First-principles data

Crystal, Space group, Case, Functional, Remark, Result, measured
cubic Ag3PO4, P-43n, +2.25% (001) biaxial strain, MACE-MPA-0+D3(BJ) (machine-learned potential), -, atomic volume 14.1 Å³ per atom, unstrained Ag3PO4 (P-43n): volume 13.68 Å³/atom (diffraction)
triclinic intermetallic Ba8Cu3Au3Zn2, P1, -, DFT-PBEsol, -, atomic volume 32.0 Å³ per atom, -
monoclinic intermetallic Ca8Ni3Pt, Pm, -0.8% uniaxial strain parallel to [001], DFT-PBEsol, -, atomic volume 28.0 Å³ per atom, -
tetragonal La2Ni3ZnSb4 (lanthanum nickel zinc antimonide), P-4m2, -0.5% uniaxial strain parallel to [110], DFT-r2SCAN, "doubtful: the average over energy may be far from the value at the Fermi level itself, and can even change the other way", density of states within about 0.2 eV of the Fermi energy 0.366 states/eV per atom, -